First-principles data

crystal; symmetry; case; functional; remark; mean atomic volume [A^3/atom]; measured
Cr3Fe3Ir2N2; Fmmm; -; r2SCAN+rVV10; doubtful: the run may have ended in a false, metastable or unconverged electronic or spin state; 12; -
Y6AlSnC2; Fm-3m; -; DFT (r2SCAN); -; 23; -
ZnIn2GeN4; I-42m; -; PBE0; -; 13; -
KAg2AsCl6; R-3; -; DFT-PBEsol; -; 28; -
BaIrSnO6; P312; -; DFT-PBEsol; not the ground state; 16; -
B19 TiPd; Pmma; -; r2SCAN+rVV10; -; 15; TiPd (Pm-3m): volume = 16.08 Å³/atom (diffraction)
La3Zn2Sn2; Immm; -; TM; -; 28; -
MoGe; P213; -; BEEF-vdW; -; 16; -
tungsten triselenide (WSe3); Pm-3m; +0.8% equibiaxial strain in (001); GFN1-xTB (tight binding); -; 30; -
MoS2; P42/mnm; -; hybrid DFT (HSE06); -; 18; MoS2 (R3m): volume = 17.73 Å³/atom (diffraction)
TeSe3O; P1; +2% equibiaxial strain in (010); DFT-PBEsol; -; 25; -
niobium diarsenide (NbAs2); C2/m; +1.5% equibiaxial strain in (001); DFT-PBEsol; -; 18; unstrained NbAs2 (C2/m): volume = 18.01 Å³/atom (295 K, diffraction)
strontium stannate (SrSnO3); R-3c; -; SevenNet-0 (machine-learned potential); -; 14; SrSnO3 (Pnma): volume = 13.13 Å³/atom (diffraction)
MoSnO4; P2_13; -; r2SCAN+SOC; -; 16; -
BaCu2HfSe4; I222; -; rMS-RPBEl; -; 28; -
BNbO4; F-43m; -; DFT-PBEsol; -; 18; BNbO4 (I41/amd): volume = 8.81 Å³/atom (diffraction)